Task: estimate the GGA-PBEsol result for anti-Ruddlesden–Popper Ba4As2O (space group I4/mmm) (+2.4% biaxial strain in the (100) plane, other dimensions held).
Answer: calculated smallest valence-to-conduction band gap at the same k-point 0.569 eV

Experiment gives BN (hexagonal (layered), P63/mmc) a smallest direct gap of 6.42 eV (film, 300 K, photocurrent excitation spectroscopy).
Task: estimate the HSE06@PBE result for h-boron nitride (+1.5% (0001) biaxial strain).
Answer: calculated smallest valence-to-conduction band gap at the same k-point 4.737 eV

Q: What does HSE06@PBE give for orthorhombic Mg2CdWSe6 (space group Imm2)?
A: The calculated smallest valence-to-conduction band gap at the same k-point is 1.129 eV.

Task: estimate the HSE06 hybrid DFT result for tetragonal KLaTi2O6 (space group P4/mmm) (+2.4% (001) biaxial strain, out-of-plane dimension fixed).
Answer: calculated smallest valence-to-conduction band gap at the same k-point 3.420 eV

When unstrained AlF3 (R-3c) is measured, the band gap is 11.0 eV (approximate value).
Task: estimate the GW (G₀W₀@PBEsol) result for cubic aluminum fluoride (space group Pm-3m) (-3% (001) biaxial strain, out-of-plane dimension fixed).
Answer: calculated smallest valence-to-conduction band gap at the same k-point 13.56 eV

Measurements on unstrained CdGeP2 (I-42d) find a band gap of 1.72 eV.
Q: What does HSE06@PBE give for chalcopyrite cadmium germanium phosphide (space group I-42d) (+0.75% [100] uniaxial strain)?
A: The calculated smallest valence-to-conduction band gap at the same k-point is 1.528 eV.

Q: What does GGA-PBEsol give for tetragonal Mg2SnSiN4 (space group I-4) (+1% (001) biaxial strain)?
A: The calculated smallest valence-to-conduction band gap at the same k-point is 2.409 eV.

In the lab, unstrained CaF2 (fluorite, Fm-3m) shows a smallest direct gap of 11.7 eV (single crystal, Γ15-Γ1 interband transition, above exciton peak, reflection spectra).
Task: estimate the GW (G₀W₀@PBE) result for alpha-calcium fluoride (+1% (001) biaxial strain).
Answer: calculated smallest valence-to-conduction band gap at the same k-point 10.46 eV

Q: What does PBE0 give for monoclinic Al4AsSb3 (space group Cm)?
A: The calculated smallest valence-to-conduction band gap at the same k-point is 2.119 eV.

Q: What does HSE06 hybrid DFT give for MgAl2SnO6 (space group P-3m1)?
A: The calculated smallest valence-to-conduction band gap at the same k-point is 1.269 eV.

Task: estimate the r2SCAN meta-GGA result for GaAl3N2P2 (space group Pm).
Answer: calculated smallest valence-to-conduction band gap at the same k-point 1.206 eV

Q: What does GGA-PBE give for LuTaN2F2 (space group P-4m2)?
A: The calculated smallest valence-to-conduction band gap at the same k-point is 2.507 eV.